According to HSE06, tetragonal SiS₂ has a calculated minimum vertical gap between the valence and conduction bands of 4.33 eV. At the r2SCAN level, HfAs₂ [No. 62] shows a volumetric mass density of 9.70 g/cc, a decomposition energy ΔEd (compound minus competing phases) of -29 meV/atom, an atomisation energy per atom of 4.90 eV atom⁻¹ and an electronic density of states at the Fermi level N(EF) of 0.09 per eV per atom. At the r2SCAN level, TiCoPt₂ [No. 123] shows a largest atom-resolved magnetic moment of 1.75 Bohr magnetons, a spontaneous magnetization of 0.00 T, a Fermi-level spin polarization magnitude of 0.00 % and an energy of the lowest non-ferromagnetic order relative to the ferromagnetic state of -66 meV per magnetic atom. According to r2SCAN, SrSc₂F₈ [No. 121] has a formation energy from the elements of -4.23 eV atom⁻¹. At the r2SCAN+rVV10 level, NaAlH4 [I41/a] shows a magnetic moment of 0.00 μB/atom. According to r2SCAN+rVV10, the (114) surface plane of NdPt₂In₇ [No. 139] has an E_vac − EF of 4.12 eV. At the r2SCAN+rVV10 level, BaThTe₄ [No. 12] shows a magnetic moment of 0.00 μB/atom. According to r2SCAN+rVV10, YInSe2 [R-3m] has a volume per atom of 28.0 Å³ per atom. At the r2SCAN level, the (100) surface plane of Co₄Pt [No. 87] shows an E_vac − EF of 4.37 eV. According to PBEsol+DMFT at 600 K with a fixed double counting, Ca3Ni7B2 [R-3m] has a relative DMFT spectral weight of the magnetic ions at the poorer gap edge (taken as 0 for no gap or a gap set by a wide band) of 0.00 %. At the r2SCAN level, BaNi₂P₂ [No. 139] shows a magnetic moment of 0.00 μB/atom. At the r2SCAN+rVV10 level, Na₃AlTe₃ [No. 14] shows a magnetic moment of 0.00 μB/atom. At the r2SCAN+DMFT at 600 K with a fixed double counting, paramagnetic level, Ti₂InN [No. 194] shows a gap in the paramagnetic DMFT spectral function of 0.0 eV, a DMFT mass renormalization of 1.20, a γ_DMFT per f.u. of 6.1 mJ/(mol K²), a maximum DMFT instantaneous local moment √⟨m_z²⟩ of 1.54 Bohr magnetons and a largest long-lived local moment of the paramagnet along a single axis from dynamical mean-field theory of 0.10 Bohr magnetons. Experimentally, it has a band gap of 0 eV (Cr2AlC type, a metal, no gap). According to HSE06, HgZn₃Se₄ [No. 121] has an elastic modulus of 66.4 GPa, a modulus of rigidity of 25 GPa and a B of 59 GPa. According to r2SCAN, MgBeSi2Sb4 [I-4] has a modulus of rigidity of 31 GPa and an elastic modulus of 78 GPa. According to r2SCAN, Ti₅Hg₂C₃ [No. 166] has a calculated band gap of 0.00 eV. At the r2SCAN level, CdGaPS [R3m] shows a compression modulus of 72 GPa. According to r2SCAN, TaCoNi₂ [No. 38] has a volume per atom of 11.9 Å³ per atom. At the the RPA on a reaction (on r2SCAN's orbitals) level, Cs₂As₃ [No. 69] shows an energy required to release solid arsenic (RPA) of 0.40 eV per As atom. At the r2SCAN+rVV10 level, LaZn₃As₃ [No. 62] shows a formation energy from the elements of -0.71 eV atom⁻¹. At the diffusion Monte Carlo on cohesion (with LDA's fixed nodes) level, ilmenite NaSbO₃ shows an E_coh (DMC) of 4.31 eV atom⁻¹. At the diffusion Monte Carlo on cohesion (with LDA's fixed nodes, against r2SCAN) level, Li₂SiSe₃ [No. 36] shows a DMC correction to E_coh of 0.08 eV atom⁻¹. According to r2SCAN, Y₄SiS₃ [No. 139] has a magnetic moment of 0.00 μB/atom. According to phonons alone in r2SCAN, at 300 K, Ti₂SnC MAX phase has an electron mean free path λ at room temperature (r2SCAN) of 10.0 nm. At the r2SCAN level, Cu₁₃Ga₂ [No. 12] shows a modulus of rigidity of 48 GPa and an elastic modulus of 131 GPa. At the a photovoltaic cell's simulation (drift-diffusion, with HSE06's gap and AMSET on r2SCAN's bands) level, Sc₂TeSe₂ [No. 71] shows a η_cell under lamp irradiation of 5.88 %, a fill factor under lamp illumination of 66 %, a Jsc/Pin under the lamp of 221 mA/W and an open-circuit voltage under lamp illumination of 0.40 V. At the r2SCAN+rVV10 level, hexagonal GaN shows a modulus of rigidity of 114 GPa and an elastic modulus of 287 GPa. In experiments on it, the shear modulus is 120 GPa (isotropic average) and the Young's modulus is 294 GPa. At the r2SCAN level, spinel Cu2GeO4 [I41/amd] shows a critical tensile strain εc at peak stress of 112 % and an ideal tensile strength in the [001] direction of 26.3 GPa. At the r2SCAN level, the (110) surface of YRuO3 [Pnma] shows a surface energy σ of 1.57 J/m^2. According to r2SCAN, Y2Zr8O19 [P-4m2] has a magnetic moment of 0.00 μB/atom. According to r2SCAN, MnFeGa [No. 62] has a compression modulus of 125 GPa. At the r2SCAN+DMFT at 600 K, paramagnetic level, NiWO₄ [No. 13] shows a maximum DMFT instantaneous local moment √⟨m_z²⟩ of 1.90 Bohr magnetons, a largest long-lived local moment of the paramagnet along a single axis from dynamical mean-field theory of 1.85 Bohr magnetons and a calculated energy gap of the paramagnetic state from dynamical mean-field theory of 3.6 eV. As measured, it has a band gap of 3.0 eV (monoclinic wolframite, powder, 300 K, optical absorption).